Within r2SCAN+rVV10, BiCdNa₃O (Cmcm) is found to have a bulk modulus B0 of 31 GPa.

Within DFT (r2SCAN), CoCrGa₄ (P4/mmm) is found to have a bulk modulus B0 of 97 GPa.

Within DFT-PBEsol, Al₂CFe₆ (Fm3̄m) is found to have a bulk modulus B0 of 190 GPa.

MnFe2Co2 (R-3m) was studied in DFT (r2SCAN), where its bulk modulus B0 equals 179 GPa.

spinel Cr₂O₄Zn was studied in r2SCAN+U, where its bulk modulus B0 equals 199 GPa. When it is measured, the bulk modulus is 183.1 GPa (spinel).

Within DFT (r2SCAN), MnIrAl2 (P4/mmm) is found to have a bulk modulus B0 of 141 GPa.

Within DFT (r2SCAN), CoGeZr (P6̄2m) is found to have a bulk modulus B0 of 150 GPa.

Within DFT (r2SCAN), MoCo (P21/m) is found to have a bulk modulus B0 of 227 GPa.

Within DFT (r2SCAN), CaO₃Si (P2₁/m) is found to have a bulk modulus B0 of 97 GPa. When CaO3Si (perovskite, Pm-3m) is measured, the bulk modulus is 232 GPa (298 K, isothermal).

Within DFT (r2SCAN), TaNb7Mn16Sn8 (Fm-3m) is found to have a bulk modulus B0 of 117 GPa.

Within r2SCAN+U+rVV10, AgCrF7 (P21/c) is found to have a bulk modulus B0 of 21 GPa.

Within DFT-PBEsol, TaW2Mn4B4 (I4/mmm) is found to have a bulk modulus B0 of 305 GPa.

Ba₂O₃Tc (Immm) was studied in DFT (r2SCAN), where its bulk modulus B0 equals 94 GPa.

Ca4As6O19 (I23) was studied in DFT (r2SCAN), where its bulk modulus B0 equals 129 GPa.

Within DFT (r2SCAN), Fe₈PdRh₃ (I4/mmm) is found to have a bulk modulus B0 of 198 GPa.

Within DFT (r2SCAN), Li5CuO3 (Cccm) is found to have a bulk modulus B0 of 89 GPa.